DFT results

[HSE06@PBE] zinc-blende CdTe [F-43m], (110) slab, 7.0 Å thick film: calculated smallest direct gap = 2.109 eV; vs experiment: bulk CdTe (F-43m): band gap 1.5 eV (bulk)
[HSE06@PBE] trigonal YLuO3 [P3m1], (11-20) slab, 7.3 Å thick film: calculated smallest direct gap = 4.405 eV
[TPSS] Cd5Se4Te [I-4m2], (100) surface, 8.9 Å film: calculated smallest direct gap = 1.337 eV; vs experiment: CdSe0.8Te0.2 (alloy, P63mc): band gap 1.56 eV (film, optical absorption)
[DFT (PBEsol)] cristobalite-type GeO2 [P41212], (001) slab, 7.2 Å thick film: calculated smallest direct gap = 2.201 eV; vs experiment: bulk GeO2 (rutile, P42/mnm): band gap 4.68 eV (10 K, optical absorption)
[DFT (PBEsol)] monoclinic HfTiO4 [C2/m], (001) slab, 14.4 Å thick film: calculated smallest direct gap = 2.885 eV
[DFT (PBE)] monoclinic TaNbO5 [P21/m], (010) slab, 3.8 Å thick film: calculated smallest direct gap = 2.767 eV
[HSE06@PBE] rhombohedral GaS [R-3m], 2D slab, 1 layer thick: calculated smallest direct gap = 3.443 eV; vs experiment: GaS (3-layer polytype, R-3m): band gap 2.55 eV (film, room-temperature photoluminescence)
[PBE0@PBE] SiO2, (0001) slab, approximately 9 Å thick, with S on the outermost O sites: calculated smallest direct gap = 4.904 eV